{"formula": "Co5Pd3", "sg": "Pm", "case": "-1% biaxial strain in the (100) plane", "xc": "SevenNet-l3i5 (machine-learned potential)", "energy relative to the unstrained cell [meV/atom]": 2.210, "mean in-plane stress, positive in tension [GPa]": -2.784}
{"formula": "Sn2Si6C5Ge3", "sg": "P3m1", "case": "+1.5% shear deformation between [1-100] and [0001]", "xc": "GFN1-xTB (tight binding)", "density of states within about 0.4 eV of the Fermi level [states/eV per atom]": 0.135, "energy relative to the unstrained cell [meV/atom]": -0.148, "shear stress [GPa]": -0.103}
{"formula": "MnZnTe2", "sg": "R3m", "xc": "DFT-LDA", "remark": "not the ground state", "largest spin moment on one atom [μB]": 4.580}
{"formula": "Hf2CN", "sg": "R-3m", "xc": "PET-OMat-S (machine-learned potential)", "volume [Å³/atom]": 12.1}
{"formula": "TiHfSi4", "sg": "F222", "xc": "GGA-PBEsol", "volume [Å³/atom]": 14.9}
{"formula": "Bi2FeAlO6", "sg": "C2/m", "case": "P = 8 GPa", "xc": "AM05", "density of states within about 0.2 eV of the Fermi level [states/eV per atom]": 0.289, "spin polarisation near the Fermi level [%]": -58.46}
{"formula": "lanthanum tantalate", "sg": "P2/c", "xc": "HSE06@PBE", "theoretical band gap [eV]": 5.85}
{"formula": "Ba3SnTi2O9", "sg": "P4/mmm", "case": "P = 16 GPa", "xc": "GGA-PBE", "mean electron effective mass [m_e]": 0.62}
{"formula": "KBBF (KBe2BO3F2)", "sg": "R32", "xc": "DFT-LDA", "theoretical band gap [eV]": 5.69, "experimental value": "optical gap 8.45 eV (UV absorption edge)"}
{"formula": "MgHg3Zn2S6", "sg": "P3m1", "case": "-2.25% strain applied along the [0001] axis", "xc": "HSE06@PBE", "theoretical smallest direct gap [eV]": 1.292}
{"formula": "copper zinc tin sulfide", "sg": "I-4", "case": "+2.25% shear deformation between [100] and [001]", "xc": "PET-MAD-S 1.6 (machine-learned potential)", "energy relative to the unstrained cell [meV/atom]": 1.323, "shear stress [GPa]": 0.953}
{"formula": "TaNb5AsP5", "sg": "Cm", "case": "+0.75% shear strain between [001] and [010]", "xc": "GGA-PBE", "theoretical band gap [eV]": 0.00}
{"formula": "GeSi2N4", "sg": "Pm", "xc": "GGA-PBEsol", "remark": "doubtful: it includes the strain energy of another functional's geometry", "formation energy [eV/atom]": -0.81}
{"formula": "Sc2CuS3Se", "sg": "P-6m2", "case": "+0.75% strain applied along the [11-20] axis", "xc": "PBE+D3(BJ)", "volume [Å³/atom]": 20.9}
{"formula": "W2MoS6", "sg": "Cm", "case": "(001)-plane biaxial strain: +1.2%", "xc": "PBE+D3(BJ)", "theoretical smallest direct gap [eV]": 1.425}
{"formula": "tin ditelluride", "sg": "Fd-3m", "xc": "MACE-MPA-0 (machine-learned potential)", "volume [Å³/atom]": 34.0}
{"formula": "Ti4FeIr2Co", "sg": "R-3m", "xc": "GGA-PBEsol", "formation energy [eV/atom]": -0.65}
{"formula": "SnGeSeTe", "sg": "P4mm", "case": "+1.5% strain applied along the [100] axis", "xc": "GGA-PBEsol", "theoretical band gap [eV]": 0.00}
{"formula": "MgZn3O4", "sg": "Cm", "case": "+2% uniaxial strain along [001]", "xc": "GGA-PBE", "volume [Å³/atom]": 12.4}
{"formula": "In2Ga2PSb3", "sg": "P3m1", "xc": "PET-OMAD-S (machine-learned potential)", "volume [Å³/atom]": 29.1}
{"formula": "NbTa2C3", "sg": "P-3m1", "xc": "rev-vdW-DF2", "volume [Å³/atom]": 11.1}
{"formula": "TiSi3O8", "sg": "P-4m2", "case": "+1% strain applied along the [001] axis", "xc": "GGA-PBEsol", "remark": "doubtful", "hole mass (harmonic mean over directions) [m_e]": 1.538}
{"formula": "Pd5Al3", "sg": "Pbam", "xc": "DFT-LDA", "density of states within about 0.4 eV of the Fermi level [states/eV per atom]": 0.310}
{"formula": "TaTiN2", "sg": "P4/mmm", "case": "(001)-plane biaxial strain: +1.6%", "xc": "r²SCAN", "remark": "doubtful", "energy relative to the unstrained cell [meV/atom]": 11.95}